Calculated properties

formula & space group & system & experiment & functional & remark & result \\
\hline
Cu$_4$ZrHfSc$_6$ & #139 & - & - & r2SCAN meta-GGA & - & theoretical band-gap energy 0.00 eV \\
Li$_2$KAs & #160 & - & - & PET-OMat-S+D3(BJ) (machine-learned potential) & - & formation energy from the elements -0.58 eV per atom \\
Ag$_2$K$_2$Rb$_2$AsP & #6 & - & - & HSE06 hybrid DFT & - & cell volume per atom 31.2 Å3/atom \\
Ag$_2$AuMg$_4$ & #166 & - & - & r2SCAN meta-GGA & - & density of states N(E) averaged over approximately E$_F$ ± 0.2 eV 0.254 states/eV per atom \\
Cu$_3$BaO$_4$ & #65 & uniaxial [001] strain of +4.5% & - & CHGNet 0.3.0 (machine-learned potential) & without LO-TO splitting & highest optical phonon frequency at Γ 503 cm⁻¹ \\
ordered Ba$_{0.5}$Sr$_{0.5}$I$_2$ & #166 & - & - & r2SCAN meta-GGA & - & D$_{calc}$ 4.442 g/cc; mean NN distance 3.494 Å; a 5.797 Å; length of lattice vector c 28.23 Å; average bond length from I to its 4 closest atoms 3.544 Å \\
Cs$_2$SN$_2$ & #166 & - & - & DFT-LDA & - & bulk modulus B$_0$ 23 GPa \\
CuPt-ordered In$_{0.5}$Ga$_{0.5}$P & - & +3% (10-10) biaxial strain & unstrained In0.5Ga0.5P (CuPt-ordered, R3m): band gap 1.85 eV (298 K, ordered alloy, smallest gap observed) & r2SCANh & - & theoretical minimum direct energy gap 1.168 eV \\
LiTi2As3 & P-4m2 & - & - & DFT (PBEsol) & - & bulk modulus B$_0$ 107 GPa \\
VNb$_4$N$_5$ & #38 & - & - & vdW-DF-cx & - & density of states N(E) averaged over approximately E$_F$ ± 0.2 eV 0.144 states/eV per atom \\
GaBNAs & #187 & at 1 gigapascals & - & r2SCAN+D3(BJ) & - & a 3.270 Å; D$_{calc}$ 4.526 g/cc; mean NN distance 1.888 Å; d$_{min}$(B–first shell) 1.888 Å; first-shell B bond distance (max.) 1.888 Å; (V − V$_0$)/V$_0$ -3.159 % \\
AlAgMg$_2$Se$_4$ & #121 & +0.8% (001) biaxial strain & - & r2SCAN meta-GGA & without LO-TO splitting & highest optical phonon frequency at Γ 352 cm⁻¹ \\
MoN$_2$ & #194 & at 2.5 gigapascals & - & DFT (PBEsol) & - & cell volume per atom 9.2 Å3/atom \\
W2S5O & C2/m & - & - & r2SCAN meta-GGA & - & formation energy from the elements -0.51 eV per atom \\
AcLuS3 & Cmcm & - & - & HSE06 hybrid DFT & without LO-TO splitting & highest optical phonon frequency at Γ 351 cm⁻¹ \\
foordite (Nb$_2$SnO$_6$) & - & uniaxial [100] strain of -2.4% & unstrained Nb2SnO6 (C2/c): band gap 2.4 eV & HSE06 hybrid DFT & - & theoretical band-gap energy 2.48 eV \\
alpha-Ge$_3$N$_4$ & - & +3.6% biaxial strain in (11-20), no Poisson relaxation & - & HSE06 hybrid DFT & - & theoretical minimum direct energy gap 3.103 eV \\
CoTi$_3$ & #71 & - & - & r2SCAN meta-GGA & - & density of states N(E) averaged over approximately E$_F$ ± 0.2 eV 1.086 states/eV per atom; average Fermi velocity 2.547 10⁵ m/s \\
GaIrFeHf & #216 & - & - & HSE06 hybrid DFT & without LO-TO splitting & highest optical phonon frequency at Γ 245 cm⁻¹ \\
TiSrCl$_6$ & #166 & - & - & DFT (PBEsol) & doubtful & directionally averaged hole effective mass (harmonic mean) 4.205 m_0 \\
AgMgSr$_2$ & #99 & - & - & r2SCAN meta-GGA & - & a 3.821 Å; length of lattice vector c 9.224 Å; D$_{calc}$ 3.790 g/cc; mean NN distance 3.193 Å \\
Cr$_2$SiMoC$_4$ & #156 & in the Ti$_2$SiMoC$_4$ lattice & - & DFT (PBEsol) & without LO-TO splitting & highest optical phonon frequency at Γ 669 cm⁻¹ \\
PtNi$_2$Sc$_3$ & #164 & - & - & DFT-LDA & - & cell volume per atom 15.4 Å3/atom \\
B$_4$P$_3$Sb & #156 & uniaxial [1-100] strain of +0.5% & - & HSE12s & - & cell volume per atom 13.1 Å3/atom \\
SnGaKS$_4$ & #82 & -0.75% (001) biaxial strain & - & TM & - & E(ε) − E(0) 0.713 meV per atom; average in-plane stress (σ$_{xx}$ + σ$_{yy}$)/2 (tensile > 0) -0.476 GPa \\
Zr$_2$S$_4$Br$_3$Cl & #1 & - & - & r2SCAN+D3(BJ) & without LO-TO splitting & highest optical phonon frequency at Γ 559 cm⁻¹ \\
H$_4$PbNCl$_3$ & #146 & at 8 gigapascals & - & DFT (PBEsol) & - & lowest zone-center optical phonon frequency (negative if imaginary) 55.37 cm⁻¹; orientationally averaged electronic relative permittivity ε$_r$,∞ 4.178; long-wavelength index of refraction (isotropic average) 2.044 \\
ZrCl$_4$ & #121 & at 2 gigapascals & - & HSE06+D3 & - & lowest zone-center optical phonon frequency (negative if imaginary) 82.25 cm⁻¹ \\
Hg$_4$BeS$_5$ & #82 & - & - & DFT (PBEsol) & - & formation energy from the elements -0.36 eV per atom \\
AuNaRb$_3$ICl$_2$ & #6 & shear strain of +0.75% between the [100] and [010] directions & - & PET-OMAD-S (machine-learned potential) & - & lowest zone-center optical phonon frequency (negative if imaginary) 27.75 cm⁻¹ \\
PtLa$_2$Te & #166 & - & - & PET-OMat-S (machine-learned potential) & - & VRH shear modulus G 21.16 GPa; Young's modulus (Voigt–Reuss–Hill average) 56.32 GPa; second-order elastic constant C$_{11}$ 76.88 GPa; second-order elastic constant C$_{12}$ 37.93 GPa; second-order elastic constant C$_{13}$ 44.61 GPa; second-order elastic constant C$_{33}$ 94.97 GPa \\
Cd$_2$ZnSTe$_2$ & #119 & - & - & optB88-vdW & - & formation energy from the elements -0.54 eV per atom \\